Simulation summary

## MgZn<sub>2</sub>Al<sub>3</sub>Sb<sub>3</sub>Te<sub>3</sub> (space group Cm)
PET-OMat-S+D3(BJ) (machine-learned potential) results
formation energy per atom: -0.27 eV/atom

## CaPb<sub>2</sub>Te<sub>3</sub> (space group P-3m1)
PET-MAD-S 1.6 (machine-learned potential) results
remark: without LO-TO splitting
highest optical phonon frequency at Γ: 181 cm-1

## CsNpCuS<sub>3</sub> (space group Cmcm), Co<sub>Cu</sub>, 1 of 6 replaced
r2SCAN meta-GGA results
remark: doubtful: it includes the strain energy of another functional's geometry
ΔE<sub>sub</sub>: 0.53 eV

## TiVRuSn (space group F-43m), (110) facet, 6.7 Å thin film
HSE06 hybrid DFT results
remark: doubtful: it includes the strain energy of another functional's geometry
specific surface energy: 2.13 J m-2

## Sc<sub>2</sub>Ni<sub>3</sub>Si (space group P6<sub>3</sub>/mmc), V<sub>Sc</sub><sup>×</sup>, 36-atom cell, chemical potentials of the pure elements
SOGGA11 results
remark: doubtful: it includes the strain energy of another functional's geometry
ΔE<sub>f</sub>: 0.93 eV

## Hf<sub>3</sub>ZrIn<sub>3</sub> (space group P6<sub>3</sub>/m), (0001) facet, 10.0 Å thin film
HSE06 hybrid DFT results
WF: 4.22 eV

## ScO (space group R-3m), (11-20) surface, 9.8 Å film
DFT-LDA results
remark: doubtful: it includes the strain energy of another functional's geometry
specific surface energy: 1.30 J m-2

## Au<sub>5</sub>Ag<sub>4</sub>Ge (space group P4/mmm)
HSE06 hybrid DFT results
remark: doubtful: it includes the strain energy of another functional's geometry
formation energy per atom: 0.00 eV/atom

## Sc<sub>6</sub>Sn<sub>2</sub>N (space group Fm-3m), (111) facet, 5.1 Å thin film
DFT (PBEsol) results
specific surface energy: 1.27 J m-2

## RbScO<sub>2</sub> (space group I-42d), Y<sub>Sc</sub>, 1 of 8 replaced
HSE06 hybrid DFT results
calculated largest energy gap near the Fermi level: 4.942 eV
calculated HOMO-LUMO energy gap ΔE<sub>HL</sub>: 4.942 eV

## CaSc<sub>4</sub>NiO<sub>8</sub> (space group R3m), N<sub>O</sub> (next to 1 Ni and 3 Sc), 1 of 16 replaced
vdW-DF-cx results
calculated HOMO-LUMO energy gap ΔE<sub>HL</sub>: 0.587 eV

## Ba<sub>2</sub>MgP<sub>2</sub> (space group Ibam), O<sub>P</sub>, 1 of 12 replaced
vdW-DF2 results
remark: doubtful: it includes the strain energy of another functional's geometry
ΔE<sub>sub</sub>: -1.33 eV

## Ba<sub>2</sub>V<sub>3</sub>O<sub>9</sub> (space group P2<sub>1</sub>), Hf<sub>V</sub> (site 3 of 3), 1 of 6 replaced
SOGGA results
total magnetic moment per cell: 1 μ_B
maximum local spin moment: 0.938 μ_B

## cotunnite HfO2 (space group Pnma), (010) surface, 6.6 Å film
HISS+SOC results
calculated band gap: 7.40 eV
measured: bulk HfO2 (monoclinic, P21/c): band gap 6.0 eV (approximate)

## CuIrS2, (11-20) film, about 14 Å thick (on the ordered crystal's own axes), with Rh for the outermost Ir
HSE06 hybrid DFT results
electron affinity: 4.80 eV

## strontium indium oxide (SrIn<sub>2</sub>O<sub>4</sub>) (space group Fd-3m), N<sub>O</sub>, 1 of 16 replaced
r2SCAN meta-GGA results
calculated largest energy gap near the Fermi level: 1.250 eV
calculated HOMO-LUMO energy gap ΔE<sub>HL</sub>: 1.250 eV
measured: undoped SrIn2O4 (orthorhombic, Pnma): band gap 3.67 eV (powder, diffuse reflectance)

## FrNbOBr<sub>4</sub> (space group C2), N<sub>O</sub>, 1 of 5 replaced
r2SCAN+D3(BJ) results
total magnetic moment per cell: 1 μ_B
maximum local spin moment: 0.480 μ_B

## TiMo<sub>3</sub> (space group Cmmm), (010) facet, 6.7 Å thin film
WC results
remark: doubtful: it includes the strain energy of another functional's geometry
specific surface energy: 2.87 J m-2

## W2Mo2STe7 (space group P3m1), Nb substituting for W (next to 6 Te), 1 in 6
r2SCAN+rVV10 results
ΔE<sub>sub</sub>: -1.16 eV

## B20 PtAl, Ga<sub>Pt</sub>, 1 of 16 replaced
r2SCAN meta-GGA results
ΔE<sub>sub</sub>: 2.48 eV

## SrMgPtGa<sub>2</sub> (space group Imm2), (100) facet, 4.4 Å thin film
r2SCAN meta-GGA results
specific surface energy: 0.88 J m-2

## Ti<sub>8</sub>In (space group I4/mmm), (100) facet, 17.7 Å thin film
N12 results
DOS within ~0.2 eV of E<sub>F</sub>: 1.589 states/eV per atom

## InSnVBr<sub>6</sub> (space group P312), Cl<sub>Br</sub>, 1 of 18 replaced
r2SCAN meta-GGA results
a: 7.075 Å
length of lattice vector c: 6.954 Å
mean nearest-neighbor distance d<sub>NN</sub> of the dopant site: 2.417 Å
relative change in volume per atom: -0.756 %

## K<sub>2</sub>CdSnS<sub>4</sub> (space group I-42m), (001) facet, 13.4 Å thin film
r2SCAN+D3(BJ) results
electron affinity: 5.57 eV